Calculated properties

PET-OMat-S (machine-learned potential) predicts that CaMn2S3 [P-3m1] has a volume per atom of 19.3 Å^3/atom.
DFT (PBE) predicts that CsBaClI2 [Pmmm] has a volume per atom of 52.3 Å^3/atom.
As measured, unstrained NaMgBO3 (C2/c) has a volume of 10.02 Å³/atom (295 K, diffraction). DFT (PBEsol) gives NaMgBO3 [C2/c] (uniaxial strain ε = +1% along [100]) a volume per atom of 10.1 Å^3/atom.
DFT (PBEsol) predicts that Sn2Ge3SiN8 [C2/m] (+1.6% uniaxial strain along [100]) has a volume per atom of 10.9 Å^3/atom.
PET-OMat-S (machine-learned potential) predicts that FeAu2CdZn4 [R-3m] has a volume per atom of 15.9 Å^3/atom.
CHGNet 0.3.0 (machine-learned potential) gives ordered Si0.5Ge0.5 [P-6m2] (+0.8% isotropic strain within the (10-10) plane) a volume per atom of 22.2 Å^3/atom.
When unstrained YAlO3 (P63/mmc) is measured, the volume is 12.34 Å³/atom (diffraction). DFT (PBEsol) gives yttrium orthoaluminate (YAlO3) [Imma] (uniaxial strain ε = +0.75% along [001]) a volume per atom of 10.1 Å^3/atom.
r2SCAN meta-GGA gives LaYAl2O6 [P4/mmm] a volume per atom of 10.4 Å^3/atom.
As measured, MoTe2 (P63/mmc) at ambient pressure has a volume of 24.96 Å³/atom (diffraction). DFT-LDA gives hexagonal molybdenum ditelluride (at a pressure of 0.5 GPa) a volume per atom of 23.9 Å^3/atom.
PBE+D3(BJ) gives lanthanum lutetium oxide (LaLuO3) [P3m1] a volume per atom of 14.3 Å^3/atom.
As measured, YPb3 (Pm-3m) has a volume of 27.89 Å³/atom (diffraction). SevenNet-0 (machine-learned potential) predicts that YPb3 [Pm-3m] has a volume per atom of 29.3 Å^3/atom.
Measurements on BaSnO3 (Pm-3m) find a volume of 13.87 Å³/atom (diffraction). r2SCAN meta-GGA predicts that cubic barium stannate [Pm-3m] has a volume per atom of 14.1 Å^3/atom.
As measured, CuPd (Pm-3m) has a volume of 13.34 Å³/atom (diffraction). revPBE gives B2 CuPd a volume per atom of 14.0 Å^3/atom.
r²SCAN+rVV10 gives Sn2Ge2SeSTe2 [Pm] (-3% isotropic strain within the (001) plane) a volume per atom of 26.3 Å^3/atom.
DFT (PBE) predicts that CuZn4O5 [R3m] has a volume per atom of 12.3 Å^3/atom.
DFT (PBEsol) gives ordered Ge0.4Si0.6 [C2/m] (+1.2% isotropic strain within the (001) plane) a volume per atom of 21.5 Å^3/atom.